Computed values

With HSE06 hybrid DFT, we obtain for SrNi2Si (Pmmn) a calculated electronic band gap of 0.00 eV. With HISS, we obtain for the bismuth telluride Bi2Te3 (R3m) a calculated electronic band gap of 0.85 eV. In the lab, Bi2Te3 (rhombohedral tetradymite, R-3m) shows a band gap of 0.13 eV (earlier experiments). Calculations on the (100) face of cadmium mercury zinc selenide CdHgZn3Se5 (Imm2) (4.1 Å film) with HSE03 yield a calculated electronic band gap of 2.41 eV. With HSE06 hybrid DFT, we obtain for the (0001) face of scandium vanadium oxide ScVO3 (R-3) (9.3 Å film) (remark: doubtful) a calculated electronic band gap of 2.13 eV. With OFR2, we obtain for the calcium silver bismuth antimonide Ca2Ag8BiSb (P-4m2) a calculated electronic band gap of 0.00 eV. Calculations on BaSrHfS4 (Cmmm) with HSE06 hybrid DFT yield a calculated electronic band gap of 1.51 eV. With HSE06 hybrid DFT, we obtain for LiNbO3-type ZnGeO3 a calculated electronic band gap of 3.69 eV. Calculations on a sheet of RhClI2 (C2/m) (1 layer) with r2SCAN meta-GGA yield a calculated electronic band gap of 1.51 eV. With r2SCAN+SOC, we obtain for the (101) face of scandium arsenide Sc2As (P4/nmm) (13.9 Å film) a calculated electronic band gap of 0.00 eV. Calculations on the (010) face of hafnium cobalt silicide HfCoSi (Pnma) (7.6 Å film) with r2SCAN meta-GGA yield a calculated electronic band gap of 0.00 eV. With DFT-LDA, we obtain for the copper aluminum silicide Cu5Al2Si (I4/mmm) a calculated electronic band gap of 0.00 eV. With DFT (PBEsol), we obtain for the (100) face of Rh-Ni compound Rh4Ni5 (I4/mmm) (11.6 Å film) a calculated electronic band gap of 0.00 eV.